First-principles data

Mg2Zn4Se5S (P1) by HSE06 hybrid DFT → theoretical band gap Eg 2.68 eV
C14H18Au2Cl4N2 (C2/m), -0.75% biaxial strain in the (001) plane by HSE06+D3 → theoretical band gap Eg 2.65 eV
TaTi3V6W2 (R3m) by GGA-PBEsol → theoretical band gap Eg 0.00 eV
TiNb4Pt3 (Cmmm) by GAM → theoretical band gap Eg 0.00 eV
W3MoO12 (Pmmm), -1.6% biaxial strain in the (010) plane by HSE06@PBE → theoretical band gap Eg 1.93 eV
CoNi (P4/nmm) by GGA-PBEsol → theoretical band gap Eg 0.00 eV
Cu4O3 (I41/amd), -0.8% biaxial strain in the (110) plane by HSE06 hybrid DFT (remark: doubtful) → theoretical band gap Eg 1.81 eV [experimental value: Cu4O3 (I41/amd): optical gap 1.37 eV (the onset of strong absorption, above a weaker tail, at room temperature, by optical absorption, on a film)]
carbon dioxide-III, +2.4% uniaxial strain along [100] by DD-r²SCANH → theoretical band gap Eg 11.93 eV
Sn3Se4Te2 (P3m1), on the lattice of Mo3Se4Te2 by optB88-vdW → theoretical band gap Eg 0.00 eV
keatite (SiO2) (P43212), -4.5% uniaxial strain along [110] by GGA-PBEsol → theoretical band gap Eg 5.63 eV [experimental value: unstrained SiO2 (quartz, P3121): band gap 9.0 eV (approximate)]
Zn8AlGa (C2/m), -1.5% biaxial strain in the (001) plane by WC → theoretical band gap Eg 0.00 eV
CH4N2S (thiourea) (Pmc21) by HSE06+D3 → theoretical band gap Eg 4.60 eV